With r²SCAN-L, we obtain for potassium thiogallate (KGaS₂) (I4/mcm, no. 140) a formation enthalpy of -1.2 eV per atom.

Calculations on SnIrNb₆ (Pm3̄, no. 200) with DFT-HSE06 yield a formation enthalpy of -0.4 eV per atom.

Calculations on Sc₂SeS₂ (Pm, no. 6) with DFT-PBEsol yield a formation enthalpy of -1.9 eV per atom.

Calculations on Zr₃Li (Cmcm, no. 63) with GAM yield a formation enthalpy of 0.3 eV per atom.

With OFR2, we obtain for WNbCSn (P3̄m1, no. 164) (remark: doubtful: it includes the strain energy of another functional's geometry) a formation enthalpy of -0.1 eV per atom.

Calculations on VLuSe₄ (I4₁/a, no. 88) with SevenNet-l3i5 (machine-learned potential) yield a formation enthalpy of -0.9 eV per atom.

With MS-B86bl, we obtain for Ag₂BC₂ (I4/mmm, no. 139) a formation enthalpy of 1.2 eV per atom.

With DFT-HSE06, we obtain for Zn₂PdLa (R3m, no. 160) a formation enthalpy of -0.6 eV per atom.

Calculations on Sr3N2 (C2/m) with DFT-HSE06 yield a formation enthalpy of -0.4 eV per atom. In the lab, Sr3N2 (phase not stated) shows a formation enthalpy of -93.5 kcal/mol (298 K).

Calculations on Os₃Sc₃Ge₂Si (P6̄2m, no. 189) with vdW-DF2 (remark: doubtful: it includes the strain energy of another functional's geometry) yield a formation enthalpy of -0.6 eV per atom.

Calculations on AlCuNi₂ (Pmmm, no. 47) with TM yield a formation enthalpy of -0.3 eV per atom. In experiments on AlCuNi2 (alloy, Pm-3m), the formation enthalpy is -155.6 kJ/mol, or -0.4032 eV/atom (high-temperature direct reaction calorimetry).

Calculations on Y₂O₂ClBr (P4mm, no. 99) with DFT-PBEsol yield a formation enthalpy of -3.1 eV per atom.

Calculations on Ti₄MoC₅ (I4/m, no. 87) with DFT-HSE06 (remark: doubtful: it includes the strain energy of another functional's geometry) yield a formation enthalpy of -0.9 eV per atom.

With DFT-HSE06, we obtain for Ti₂ZrYP₂ (I4mm, no. 107) a formation enthalpy of -1.2 eV per atom.

Calculations on defect chalcopyrite cadmium thioaluminate (I4̄, no. 82) with vdW-DF-cx yield a formation enthalpy of -1.1 eV per atom.

With RPA@r²SCAN, we obtain for CaMgSi2N4 (I-4) a formation enthalpy of -1.3 eV per atom.